Simulation summary

Calculations on TiReSi in P-62m (+2% uniaxial strain along [0001]) with optB88-vdW yield a density of states within about 0.2 eV of the Fermi level of 0.263 states/eV per atom, an energy relative to the unstrained cell of 4.452 meV/atom and a uniaxial stress, positive in tension of 4.852 GPa.
Calculations on NiO (nickelous oxide) in R-3m (under uniaxial strain of -1.5% in the [11-20] direction) with LDA yield a largest spin moment on one atom of 1.172 μB. In experiments on unstrained NiO (rhombohedral, R-3m), the ordered moment is 2 μB (for Ni, neutron diffraction).
Calculations on LiNbO<sub>3</sub> (lithium metaniobate) in P2<sub>1</sub>/c with r²SCAN yield a volume of 12 Å³ per atom. As measured, LiNbO3 (R3c) has a volume of 10.62 Å³/atom (293 K, diffraction).
Calculations on SrZrO<sub>3</sub> (strontium zirconium trioxide) in P4mm (P = 9 GPa) with GGA-PBE yield a computed smallest direct gap of 3.697 eV.
With SevenNet-l3i5 (machine-learned potential), we obtain for a 2D sheet of PbFI (biaxial in-plane strain ε = +0.75%) (remark: without LO-TO splitting) a top optical phonon of 251 cm⁻¹.
With rVV10, we obtain for SnSi<sub>2</sub>C<sub>3</sub> in P3m1 a density of states within about 0.2 eV of the Fermi level of 0.154 states/eV per atom.
With PET-MAD-S 1.6 (machine-learned potential), we obtain for SiSn in F-43m a shear modulus (Hill average) of 27.44 GPa, a Young's modulus (Hill average) of 71.12 GPa, an energy relative to the P3m1 structure of 26.45 meV/atom, a Poisson's ratio (Hill average) of 0.296, a Vickers hardness (empirical estimate) of 4.143 GPa and a longitudinal speed of sound in a polycrystal of 4.614 km/s.
With SCAN, we obtain for TiNbAlC in P-6m2 (P-6m2 order with 33% unlike pairs) (remark: doubtful: it includes the strain energy of another functional's geometry) an energy relative to the P-3m1 order of -23.78 meV/atom.
With GGA-PBEsol, we obtain for Ta<sub>3</sub>W<sub>2</sub>Pt<sub>5</sub> in P4/mmm (under biaxial strain of -1.5% in the (001) plane) a lattice constant a of 2.717 Å, a lattice constant c of 20.68 Å, a density of 20.51 g/cm³, a mean distance to the nearest neighbour of 2.717 Å, a shortest distance from Pt to its first shell of neighbours of 2.717 Å and a longest distance from Pt to its first shell of neighbours of 2.850 Å.
Calculations on ScCu<sub>2</sub>GaO<sub>4</sub> in P312 with GGA-PBEsol yield an energy of formation of -1.9 eV per atom.
Calculations on In<sub>2</sub>Ga<sub>3</sub>N<sub>5</sub> in R3m with GGA-PBEsol yield a volume of 13 Å³ per atom.
Calculations on Y2Sc2AlN5 in R3m with SevenNet-l3i5 (machine-learned potential) yield an energy of formation of -1.6 eV per atom.
With GGA-PBE, we obtain for α-trisilicon tetranitride ((0001)-plane biaxial strain: -2.25%, cell clamped out of plane) a mean in-plane stress, positive in tension of -12.98 GPa.
With GGA-PBEsol, we obtain for Al<sub>5</sub>NAs<sub>4</sub> in R3m (remark: without LO-TO splitting) a top optical phonon of 678 cm⁻¹.
Calculations on In<sub>2</sub>Ga<sub>2</sub>AsSb<sub>3</sub> in Pmm2 with r2SCAN+D3(BJ) (remark: doubtful: it includes the strain energy of another functional's geometry) yield an energy of formation of -0.2 eV per atom.
Calculations on SrSnBr2I2 in R3m with rev-vdW-DF2 yield a mean electron mass of 0.40 electron masses.